In the lab, unstrained SiO2 (C2221) shows a volume of 15.08 Å³/atom (diffraction). At the DFT (PBEsol) level, orthorhombic tridymite (SiO2) in C2221 (-2% biaxial strain in the (100) plane) shows a cell volume per atom of 14.6 Å3/atom. At the OFR2 level, LaInAl<sub>3</sub> intermetallic in I4mm, tetragonal shows a formation enthalpy of -0.35 eV atom⁻¹. According to HLE16, Bi<sub>2</sub>OTe<sub>2</sub> in C2/m, monoclinic (remark: doubtful) has a mean electronic dielectric constant ε<sub>∞</sub> of 11.24 and a n<sub>avg</sub> (long-wavelength limit, mean over directions) of 3.353. At the MS-PBEl level, Nb<sub>2</sub>Pt intermetallic in I4/mcm, tetragonal (+0.8% biaxial strain in the (001) plane) shows a density of electronic states g(E) within roughly 0.2 eV on either side of the Fermi level of 0.840 states/eV per atom, a strain energy E<sub>s</sub> of 2.905 meV atom⁻¹ and a ⟨σ<sub>∥</sub>⟩ (tension positive) of 3.600 GPa. At the PET-OMAD-S (machine-learned potential) level, In<sub>2</sub>S<sub>2</sub>Se in Imm2, orthorhombic shows a VRH shear modulus G of 9.71 GPa, a polycrystalline Young's modulus (Hill) of 25.50 GPa, a Poisson's ratio from the Hill-averaged bulk and shear moduli of 0.313, a polycrystalline longitudinal sound velocity of 2.772 km s⁻¹, an aggregate shear-wave velocity V<sub>S</sub> of 1.446 km s⁻¹ and a Θ<sub>D</sub> (elastic) of 161.2 K. According to HSE06+D3(BJ), Sn<sub>3</sub>S<sub>2</sub>Se<sub>4</sub> in P3m1, trigonal has a calculated min. direct gap of 1.705 eV, a reciprocal of the direction-averaged inverse hole effective mass of 0.593 mₑ, a VRH shear modulus G of 25.43 GPa, a polycrystalline Young's modulus (Hill) of 63.28 GPa, a stiffness matrix element C11 of 128.1 GPa and a stiffness matrix element C12 of 34.77 GPa. At the r2SCANh level, ScCd<sub>3</sub>AlO<sub>6</sub> (scandium cadmium aluminum oxide) in R3m, rhombohedral (at 8 GPa) shows a cell volume per atom of 12.6 Å3/atom. According to r2SCAN meta-GGA, Ca<sub>3</sub>SnF<sub>2</sub> (calcium tin fluoride) in Cmcm, orthorhombic (+1.6% biaxial strain in the (001) plane) has a longest F–X distance (X = first-shell neighbor) of 2.311 Å and an out-of-plane strain normal to (001) of -0.943 %. At the DFT (PBEsol) level, ordered Cs<sub>0.25</sub>K<sub>0.75</sub>Cl in Cmmm, orthorhombic (+3% biaxial strain in the (010) plane) shows a strain energy E<sub>s</sub> of 7.042 meV atom⁻¹ and a ⟨σ<sub>∥</sub>⟩ (tension positive) of 1.032 GPa. At the r2SCAN meta-GGA level, CoFCl in P21/m (remark: doubtful: it includes the strain energy of another functional's geometry) shows a formation enthalpy of -1.59 eV atom⁻¹. According to vdW-DF-cx, Mg<sub>2</sub>GaAl<sub>2</sub> intermetallic in P2/m, monoclinic (remark: doubtful: it includes the strain energy of another functional's geometry) has a formation enthalpy of -0.03 eV atom⁻¹. According to DFT (PBEsol), KGaF3 in P-1 has a formation enthalpy of -2.58 eV atom⁻¹. At the mBJ level, MgCdGe2As4 in I-4 shows a reciprocal of the direction-averaged inverse hole effective mass of 0.210 mₑ. At the PET-MAD-S 1.6 (machine-learned potential) level, Sc<sub>6</sub>As<sub>2</sub>PSe<sub>3</sub> in C2/m, monoclinic shows a VRH shear modulus G of 53.84 GPa, a polycrystalline Young's modulus (Hill) of 133.3 GPa, a highest Γ-point phonon frequency of the simulation cell of 293.0 cm⁻¹, an excess enthalpy over a mechanical mixture of P4/mmm Sc<sub>2</sub>AsSe and P4/mmm Sc<sub>2</sub>PSe of -1.410 meV atom⁻¹, a Poisson's ratio from the Hill-averaged bulk and shear moduli of 0.238 and a polycrystalline longitudinal sound velocity of 5.757 km s⁻¹. According to r2SCAN meta-GGA, Ca<sub>3</sub>S<sub>2</sub>Se in P-3m1, trigonal (-2.4% biaxial strain in the (10-10) plane) has a cell volume per atom of 23.4 Å3/atom. At the HSE06 hybrid DFT level, Li<sub>2</sub>PbGeCl<sub>6</sub> in R3, rhombohedral shows a calculated min. direct gap of 4.883 eV.